Computed values

Compound & Space group & Theory & Remark & Calculated band-gap energy [eV] & expt. \\
\hline
calcite-type AlBO$_{3}$ & R-3c & PBE0 & - & 8.75 & - \\
CuN$_{3}$ & I4$_{1}$/amd & HSE06+D3 & - & 2.71 & CuN3 (I41/a): band gap 4.17 eV \\
ordered Ta$_{0.5}$Nb$_{0.5}$Ni$_{3}$ & P4/mmm & revTPSS & - & 0.00 & - \\
AgBaDyTe$_{3}$ & Cmcm & HSE06 & 4f levels left out & 1.31 & - \\
Lu2MoO6 & P2/c & HSE06 & - & 3.74 & - \\
SeTl & Fm-3m & r2SCAN & - & 0.00 & SeTl (tetragonal, I4/mcm): band gap 0.73 eV (single crystal, indirect, optical absorption) \\
Sr3PbO4 & I-43m & HSE06 & - & 2.48 & - \\
Ca$_{2}$I$_{5}$Tl & Cmcm & HSE06 & - & 4.34 & - \\
GeRuS$_{4}$Sn$_{2}$ & P1 & HSE06 & - & 1.75 & - \\
B$_{3}$BiC$_{3}$PtSc$_{2}$ & R3 & r2SCAN & - & 0.05 & - \\
N$_{2}$SnZn & Pmc2$_{1}$ & HSE06 & - & 1.32 & - \\
Eu$_{2}$FeH$_{6}$ & Fm-3m & r2SCAN & - & 0.12 & - \\
AsNaSe$_{2}$ & Cc & DD-r2SCANH with spin-orbit coupling & - & 1.98 & AsNaSe2 (gamma, monoclinic Pc): band gap 1.87 eV (powder, 300 K, diffuse reflectance) \\
O$_{8}$WZnZr$_{2}$ & P-1 & HSE06 & - & 4.27 & - \\
Al$_{2}$GeSb$_{4}$Zn & I-42m & HSE06 & - & 0.81 & - \\
Tl2Hg4AlCl9 & P-1 & HSEsol & - & 3.90 & - \\
Al$_{3}$Na$_{3}$Ni$_{2}$Si$_{14}$ & R-3m & HSE06 & - & 0.00 & - \\
O$_{2}$Pd & Pnma & rev-vdW-DF2 & - & 0.38 & - \\
CuGdMnNi$_{3}$ & R3m & r2SCAN & - & 0.00 & - \\
Cs$_{4}$Ge$_{4}$O$_{6}$S$_{3}$Se & R3m & HSE06 & - & 3.85 & - \\
Br$_{3}$NaSn & R3c & DD-r2SCANH with spin-orbit coupling & - & 3.70 & - \\
PdSiO2 & P63/mmc & r2SCAN & - & 0.00 & - \\
Bi$_{2}$S$_{4}$Sn & P6$_{3}$mc & HSE06 & - & 1.12 & Bi2S4Sn (hexagonal): band gap 0.54 eV \\
As$_{2}$NiS$_{4}$ & P2$_{1}$/c & an optimally tuned hybrid with spin-orbit coupling & - & 1.71 & - \\
Hg$_{2}$MgSe$_{3}$ & Cmc2$_{1}$ & DD-RSH-CAM with spin-orbit coupling & - & 1.41 & - \\
BF$_{7}$S & R3m & HSE06+D3 & - & 7.83 & - \\
As$_{2}$CaPd$_{2}$ & I4/mmm & r2SCAN & - & 0.00 & band gap 0 eV (ThCr2Si2 type, collapsed tetragonal, a metal, no gap) \\
Sc2SnS5 & Imm2 & r2SCAN & - & 1.78 & - \\
Ba$_{2}$O$_{6}$PtTi & Fm-3m & r2SCAN+U & - & 1.27 & - \\
HfO$_{2}$ & Pbcn & G0W0 with spin-orbit coupling & - & 7.00 & HfO2 (phase not stated): band gap 6.0 eV (gate dielectric) \\
Y3IrO6 & R-3 & HSE06 & - & 3.85 & - \\
full-Heusler Ru$_{2}$SnTi & - & G0W0 with spin-orbit coupling & - & 0.11 & - \\